- Ru5Al6 in Immm: r2SCAN+rVV10 volume 14 Å³/atom
- monoclinic Ca3Mg2Ge4 in C2/m: PBEsol volume 23 Å³/atom
- monoclinic Sr2Ti2SnO8 in C2/m: PBEsol volume 14 Å³/atom
- rhombohedral Ga3AlAsSb3 in R3m: r²SCAN volume 28 Å³/atom
- Ga4TeSeS2 in P1: rev-vdW-DF2 volume 25 Å³/atom
- monoclinic ScBi3Ru2O9 in C2/m, at 20 GPa: HSE06 volume 12 Å³/atom
- rhombohedral CaTlInPbCl6 in R3: HSE06 volume 33 Å³/atom
- cubic Ba2FeH6 in Fm-3m: PET-OMat-S (machine-learned potential) volume 14 Å³/atom
- C15 PuRu2: PET-OMat-S (machine-learned potential) volume 17 Å³/atom; vs experimental value: volume = 17.38 Å³/atom (diffraction)
- monoclinic Sc6Co3AsP2 in C2: PBEsol volume 16 Å³/atom
- monoclinic Ag4SnSiS2Te4 in Cm, +1.2% uniaxial strain along [010]: PBEsol volume 27 Å³/atom
- tetragonal URh2Si2 in I4/mmm: rVV10 volume 17 Å³/atom; vs experimental value: volume = 16.10 Å³/atom (diffraction)
- V5Ir in Cmmm, at 2 GPa: PET-OMat-S (machine-learned potential) volume 13 Å³/atom
- trigonal HfTa2S2Se4 in P3m1, +4.5% biaxial strain in the (0001) plane: rev-vdW-DF2 volume 24 Å³/atom
- MnPtCu2 in P4/mmm, at 7.5 GPa: PBEsol volume 12 Å³/atom
- orthorhombic BeSiSb2 in Amm2: SevenNet-l3i5 (machine-learned potential) volume 25 Å³/atom
- trigonal Au2In2Sb in P-3m1, +1% biaxial strain in the (0001) plane: vdW-DF3-opt1 volume 24 Å³/atom
- Heusler MnPd2Sb in Fm-3m: PET-OMat-S (machine-learned potential) volume 17 Å³/atom; vs experimental value: volume = 16.48 Å³/atom (diffraction)
- orthorhombic LuCo2In in Pmma: PBEsol volume 17 Å³/atom
- K4Te3Se in Pm: PET-OMat-S (machine-learned potential) volume 36 Å³/atom
- orthorhombic LuTaO4 in Cmc21, +1% uniaxial strain along [001]: PET-MAD-S 1.6+D3(BJ) (machine-learned potential) volume 13 Å³/atom; vs experimental value: unstrained LuTaO4 (P2/c): volume = 11.92 Å³/atom (diffraction)
- orthorhombic CuSbTe2 in Cmmm: PET-MAD-S 1.6 (machine-learned potential) volume 26 Å³/atom
- tetragonal TiTa2Cu in P4mm: MS-B86bl volume 16 Å³/atom
- rhombohedral TiInBr6 in R-3: PBEsol volume 28 Å³/atom
- rhombohedral Hf3W2C2N3 in R3m: PBEsol volume 11 Å³/atom
- tetragonal CuCd2InSe4 in I-42m: PET-OMAD-S+D3(BJ) (machine-learned potential) volume 25 Å³/atom
- orthorhombic Fe2CoNi2Ir7 in Cmm2: HSE06 (remark: doubtful) volume 13 Å³/atom
- monoclinic Rb2PdHg2Cl8 in C2/m: HSE06 volume 30 Å³/atom; vs experimental value: volume = 27.85 Å³/atom (diffraction)
- Cs2AuBi in Cmcm, +1.5% biaxial strain in the (100) plane: PBEsol volume 43 Å³/atom
- triclinic C4H5NO4S in P-1: r2SCAN+D3(BJ) volume 10 Å³/atom; vs experimental value: volume = 10.29 Å³/atom (150 K, diffraction)
- tetragonal SiGe7 in P-4m2: GFN1-xTB (tight binding) volume 24 Å³/atom
- IrCoRhAl4 in Amm2, -2% biaxial strain in the (001) plane: BEEF-vdW volume 14 Å³/atom